1. P2-NaCoO2 (P6_3/mmc, #194): Boltzmann equation in r2SCAN+U r2SCAN+U BTE lattice thermal conductivity κ_lat at 300 K, averaged over x, y and z 39.47 W m⁻¹ K⁻¹ [measured: NaCoO2 (R-3m): thermal conductivity = 37 W/(m K) (in the basal plane, 300 K)]
2. Ca2CoTaO6 (R-3), temperature: 300: Boltzmann equation in r2SCAN+U r2SCAN+U BTE lattice thermal conductivity κ_lat at 300 K, averaged over x, y and z 2.57 W m⁻¹ K⁻¹, r2SCAN+U BTE phonon thermal conductivity κph in the direction of poorest heat conduction at 300 K 2.37 W m⁻¹ K⁻¹, κL,max/κL,min at 300 K from the r²SCAN+U phonon BTE 1.13